Crystal & Symmetry & Method & Remark & Result & experimental value \\
\hline
Fe4O5 & Cmcm & r²SCAN & - & spin moment of Fe 3.68 μB; spin moment of O 0.20 μB & - \\
L21 MnCo$_2$Si & - & AM05 & - & lattice constant a 5.553 Å & a = 5.64 Å (L2_1 Heusler, powder X-ray diffraction) \\
defect chalcopyrite Ga$_2$HgSe$_4$ & - & vdW-DF2 & - & computed band gap 0.49 eV & band gap = 1.95 eV (single crystal, photoelectric measurements) \\
Cr5Si3 & I4/mcm & BEEF-vdW & - & energy of formation -0.28 eV per atom & formation enthalpy = -50.5 kcal/mol, or -0.274 eV/atom (298 K) \\
millerite (NiS) & R3m & r²SCAN & in its own antiferromagnetic order & net moment 0.00 μB per atom & - \\
rutile NiF2 & P42/mnm & r2SCAN-L & in its own antiferromagnetic order & net moment 0.00 μB per atom & - \\
CrB-type ScSi & Cmcm & HSE & - & lattice constant a 3.988 Å; lattice constant b 9.878 Å; lattice constant c 3.651 Å & a = 3.988, b = 9.882, c = 3.659 Å (powder, experimental cell quoted from ICSD 42946, on the paper's own axes) \\
zero-dimensional perovskite Cs4PbBr6 & R-3c & r2SCAN+D3 & - & volume 42.5 Å³ per atom & volume = 42.84 Å³/atom (diffraction) \\
rock-salt CoO & Fm-3m & optB86b-vdW & the same as without the splitting, since it is a metal in optB86b-vdW & highest phonon at Γ with LO-TO splitting 377 cm⁻¹ & zone-centre LO phonon = 546 cm⁻¹ \\
TiRh3 & Pm-3m & RPBE & - & volume 14.5 Å³ per atom & volume = 13.96 Å³/atom (diffraction) \\
chalcopyrite InCuSe$_2$ & I-42d & vdW-DF2 & - & volume 28.0 Å³ per atom & volume = 24.26 Å³/atom (diffraction) \\
rock-salt LiBr & Fm-3m & vdW-DF2 & - & lattice constant a 5.601 Å & a = 5.49 Å (NaCl structure, x-ray diffraction) \\
cubic perovskite MnKF$_3$ & - & RPBE & - & elastic constant C33 83.4 GPa; elastic constant C44 23.3 GPa; elastic constant C66 23.3 GPa & C44 = 25.6 GPa (perovskite, single crystal, 298 K, Brillouin light scattering) \\
rock-salt TiC & Fm-3m & DFT-LDA & - & bulk modulus 283 GPa & bulk modulus = 242 GPa (rock-salt) \\
V$_2$NaO$_5$ & Pmmn & r2SCAN+D3 & - & spin moment of V 0.35 μB & - \\
stannite SnCdCu$_2$Se$_4$ & - & rVV10 & - & energy of formation -0.34 eV per atom & - \\